Compound  Symmetry  Case  Functional  Remark  Mean atomic volume [Å^3/atom]  experiment
MoPt5Cu4  P4/mmm  under biaxial strain of -2% in the (001) plane  SevenNet-0 (machine-learned potential)  -  14  -
ZrW2MoC4  C2/m  -  PBEsol  -  11  -
Ga4Al3Sb2As5  Imm2  -  PBEsol  -  24  -
MnNi2Bi3S6  C2/m  -  PBEsol  -  20  -
PtAuAs2  P-3m1  -  r2SCAN  -  19  -
tetragonal CHN  I4mm  -  HSE06+D3  -  14  -
RbMg4Sb3  P4/mmm  [001] axis strained uniaxially by -1%  PBE0  -  31  -
Pt9LiAg2  P-3m1  under biaxial strain of +1.6% in the (0001) plane  SevenNet-0 (machine-learned potential)  -  16  -
NaLi2MoF6  R-3  -  WC  -  12  -
Hf2CoAl3  P63/mmc  -  HSE06  doubtful  17  -
Ca2SnPbAsP  P4mm  under biaxial strain of +2% in the (001) plane  HISS  -  28  -
YAgCuSn  F-43m  -  PBEsol  -  19  -
SiSb4Se7  P-3m1  -  vdW-DF2  -  31  -
Mo3Co3Cu  R3m  -  EAM (force field)  -  14  -
CsRbSnF6  P312  -  HSE06  -  24  -
stannite Cu2HgGeS4  I-42m  -2% biaxial strain in the (110) plane  MACE-MPA-0+D3(BJ) (machine-learned potential)  -  19  unstrained Cu2HgGeS4 (I-42m): volume = 19.84 Å³/atom (diffraction)